Calculations on Al₂Cr [P6/mmm] with OFR2 yield a volume per atom of 13 A^3/atom.
With PBEsol+D3(BJ), we obtain for YOI [R-3m] a volume per atom of 22 A^3/atom.
Calculations on Al₃AuAgSr [P6₃/mmc] with PET-OMAD-S (machine-learned potential) yield a volume per atom of 20 A^3/atom.
With PET-OMat-S (machine-learned potential), we obtain for ordered TaW₀.₅Mo₀.₅ [Fm3̄m] a volume per atom of 17 A^3/atom.
With MACE-MPA-0 (machine-learned potential), we obtain for Nb5Fe [P4/mmm] (+1.6% biaxial strain in the (001) plane) a volume per atom of 17 A^3/atom.
Calculations on ZrGeO₄ [I4₁/a] (pressurized to 5 GPa) with LDA yield a volume per atom of 10 A^3/atom. In the lab, ZrGeO4 (I41/a) at ambient pressure shows a volume of 10.41 Å³/atom (diffraction).
Calculations on TbNaO₂ [I4₁/amd] (+1% isotropic strain within the (001) plane) with PET-OMat-S (machine-learned potential) yield a volume per atom of 14 A^3/atom.
Calculations on Al₂Ga₂P₃Sb [C2] (pressurized to 1.5 GPa) with PBEsol yield a volume per atom of 22 A^3/atom.
With SevenNet-0 (machine-learned potential), we obtain for Cd₄YSr [I4̄m2] a volume per atom of 29 A^3/atom.
With PET-OMat-S (machine-learned potential), we obtain for Rh₂MgSi [Fm3̄m] a volume per atom of 14 A^3/atom.
Calculations on AlCd₂CuS₄ [I4̄] with rev-vdW-DF2 yield a volume per atom of 22 A^3/atom.
With TPSS, we obtain for AlBN₂ [P3m1] (pressurized to 2.5 GPa) a volume per atom of 8 A^3/atom.
Calculations on D019 SnFe₃ (-0.5% [11̄00] uniaxial strain) with HSE06 yield a volume per atom of 15 A^3/atom. In the lab, unstrained SnFe3 (P63/mmc) shows a volume of 13.98 Å³/atom (diffraction).
Calculations on HfZn₂O₄ [C2/m] with r²SCAN+D3(BJ)-ATM yield a volume per atom of 13 A^3/atom.
Calculations on Au5Ag [P-6m2] with PBEsol yield a volume per atom of 17 A^3/atom.
Calculations on In₃RuMg₂ [R3̄m] with OFR2 yield a volume per atom of 21 A^3/atom.
Calculations on ZnSiSe3 [R-3] with rVV10 yield a volume per atom of 22 A^3/atom.
With PBEsol, we obtain for ZrTe₂ [P2₁/m] a volume per atom of 28 A^3/atom.
Calculations on Zn₂MgS₃ [P6₃mc] with HSE06 yield a volume per atom of 21 A^3/atom.
Calculations on BiIn₂O₂ [Fmmm] with OFR2 yield a volume per atom of 19 A^3/atom.
With PBEsol, we obtain for ZnAl₂Ba₃ [P4/mmm] a volume per atom of 33 A^3/atom.
Calculations on CsNa2CuO2 [I4/mmm] with WC yield a volume per atom of 17 A^3/atom.
Calculations on SnSr₂SiGe [Pm] with PBEsol+D3 yield a volume per atom of 26 A^3/atom.
With r2SCAN, we obtain for In4GaAs2Sb3 [R3m] a volume per atom of 31 A^3/atom.
With r2SCAN, we obtain for InAg₄ [C2/m] a volume per atom of 18 A^3/atom.
With AM05, we obtain for AlB₂N₃ [P3m1] a volume per atom of 7 A^3/atom.
With PBEsol, we obtain for Sr₂SiO₄ [P2₁/m] a volume per atom of 15 A^3/atom.
With r²SCAN+D3(BJ), we obtain for HfS₂ [R3̄m] (+1% [0001] uniaxial strain) a volume per atom of 23 A^3/atom.
Calculations on Zr₂CaSeO₈ [Cmmm] with HISS yield a volume per atom of 12 A^3/atom.
With MEAM (force field), we obtain for Ni₄Mn [Immm] a volume per atom of 11 A^3/atom.
Calculations on Y₂GeMoO₈ [I4̄] with PBEsol yield a volume per atom of 12 A^3/atom.
With BEEF-vdW, we obtain for ordered Ga₀.₂Al₀.₈P [I4̄] (-0.8% isotropic strain within the (001) plane) a volume per atom of 21 A^3/atom.